DFT results

Crystal & Space group & Case & observed & Method & Remark & Result \\
\hline
GaScY₂N₄ & R3̄m, No. 166 & - & - & DFT-PBEsol & - & hole mass (harmonic mean over directions) 0.563 m_e; shear modulus (Hill average) 85.94 GPa; Young's modulus (Hill average) 223.5 GPa; elastic constant C11 332.8 GPa; elastic constant C12 132.3 GPa \\
β-SiC & - & +2% uniaxial strain along [001] & unstrained SiC (3C, F-43m): hole mass = 0.45 m_e & mBJ & - & hole mass (harmonic mean over directions) 0.505 m_e \\
otavite (CdCO₃) & - & - & - & GLLB-SC & - & hole mass (harmonic mean over directions) 1.651 m_e \\
rock salt PbSe & Fm3̄m, No. 225 & +2.4% uniaxial strain along [001] & unstrained PbSe (Fm-3m): hole mass = 0.34 m_e (weighted average) & DFT-r2SCAN & - & hole mass (harmonic mean over directions) 0.137 m_e; energy relative to the unstrained cell 5.939 meV/atom; uniaxial stress, positive in tension 2.590 GPa \\
MgO & Fm-3m & - & - & DFT-PBE & - & hole mass (harmonic mean over directions) 0.850 m_e \\
Cd₂CaP₂ & P3̄m1, No. 164 & on the lattice of CaZn2P2 & - & DFT (LDA) & - & hole mass (harmonic mean over directions) 0.197 m_e \\
ZnSiN2 & R-3m & - & - & DFT-PBE & - & hole mass (harmonic mean over directions) 0.678 m_e \\
zinc blende BAs & - & at 6 GPa & - & PBE+D3(BJ) & - & hole mass (harmonic mean over directions) 0.234 m_e \\
HT-CoLiO₂ & - & at 15 GPa & - & DFT-PBE & doubtful & hole mass (harmonic mean over directions) 3.229 m_e \\
wurtzite BP & - & - & - & DFT (LDA) & - & hole mass (harmonic mean over directions) 0.366 m_e \\
GaYN₂ & P3m1, No. 156 & -3% biaxial strain in the (0001) plane & - & DFT-PBE & - & hole mass (harmonic mean over directions) 1.750 m_e; energy relative to the unstrained cell 14.74 meV/atom; mean in-plane stress, positive in tension -5.396 GPa \\
wurtzite AlN & P6₃mc, No. 186 & +1% biaxial strain in the (10-10) plane & - & PBE+D4 & - & hole mass (harmonic mean over directions) 0.665 m_e; energy relative to the unstrained cell 2.515 meV/atom; mean in-plane stress, positive in tension 3.966 GPa \\
zinc blende GaP & F4̄3m, No. 216 & -1.2% biaxial strain in the (001) plane & unstrained GaP (zincblende, F-43m): hole mass = 0.5 m_e (300 K) & DFT (LDA) & - & hole mass (harmonic mean over directions) 0.201 m_e \\
MgGeN₂ & P3m1, No. 156 & -3% biaxial strain in the (0001) plane & - & DFT-r2SCAN & doubtful & hole mass (harmonic mean over directions) 0.747 m_e \\
InBN2 & P-4m2 & - & - & DFT-PBEsol & - & hole mass (harmonic mean over directions) 0.294 m_e; shear modulus (Hill average) 114.5 GPa; Young's modulus (Hill average) 292.6 GPa; elastic constant C11 400.0 GPa; elastic constant C12 73.29 GPa \\
AlInO₃ & R3m, No. 160 & - & - & WC & doubtful & hole mass (harmonic mean over directions) 1.472 m_e \\
SnGaSrH & P3m1, No. 156 & - & - & DFT-PBE & - & hole mass (harmonic mean over directions) 0.054 m_e \\
α-Ga₂O₃ & - & - & Ga2O3 (R-3c): Young's modulus = 283.4 GPa (film, (0001) face, nanoindentation); Ga2O3 (β, C2/m): shear modulus = 88 GPa (single crystal) & DFT-PBEsol & - & hole mass (harmonic mean over directions) 1.374 m_e; shear modulus (Hill average) 94.91 GPa; Young's modulus (Hill average) 248.8 GPa; elastic constant C11 383.2 GPa; elastic constant C12 175.9 GPa \\
HP3-SiS₂ & - & - & - & AM05 & - & hole mass (harmonic mean over directions) 1.022 m_e \\
antifluorite Li2Te & Fm-3m & -1.2% uniaxial strain along [111] & - & DFT-PBEsol & - & hole mass (harmonic mean over directions) 0.447 m_e; shear modulus (Hill average) 18.97 GPa; Young's modulus (Hill average) 46.43 GPa; energy relative to the unstrained cell 0.506 meV/atom; uniaxial stress, positive in tension -0.603 GPa \\
ZnMgO₂ & P6̄m2, No. 187 & - & - & r²SCAN+D3(BJ) & - & hole mass (harmonic mean over directions) 1.020 m_e \\
rock-salt CsBr & Fm-3m & - & - & DFT-r2SCAN & doubtful & hole mass (harmonic mean over directions) 1.480 m_e \\
NaTlO2 & R-3m & - & - & WC & - & hole mass (harmonic mean over directions) 1.114 m_e \\
zinc blende CdTe & F4̄3m, No. 216 & at 1 GPa & CdTe (F-43m) at ambient pressure: hole mass = 0.72 mₑ (of the heavy hole) & DFT-PBEsol & - & hole mass (harmonic mean over directions) 0.143 m_e \\
3R-GaCuO₂ & - & - & - & DFT-PBEsol & doubtful & hole mass (harmonic mean over directions) 1.563 m_e \\
cubic Rb₂S & - & -1.6% biaxial strain in the (001) plane & - & PBE+D3(BJ) & doubtful & hole mass (harmonic mean over directions) 2.500 m_e \\
antifluorite K₂Te & - & +1% uniaxial strain along [001] & - & SCAN & doubtful & hole mass (harmonic mean over directions) 6.974 m_e \\
AlIn₂N₃ & Imm2, No. 44 & - & - & DFT-PBEsol & doubtful & hole mass (harmonic mean over directions) 0.211 m_e \\
GaBP₂ & P4̄m2, No. 115 & - & - & PW91 & - & hole mass (harmonic mean over directions) 0.261 m_e \\
ReO3-type ScF₃ & - & - & - & DFT-PBE & doubtful & hole mass (harmonic mean over directions) 3.839 m_e \\
rock salt LiCl & Fm3̄m, No. 225 & - & - & DFT-PBE & - & hole mass (harmonic mean over directions) 1.188 m_e \\
Al₃GaSb₄ & I4̄2m, No. 121 & - & - & DFT-r2SCAN & - & hole mass (harmonic mean over directions) 0.173 m_e \\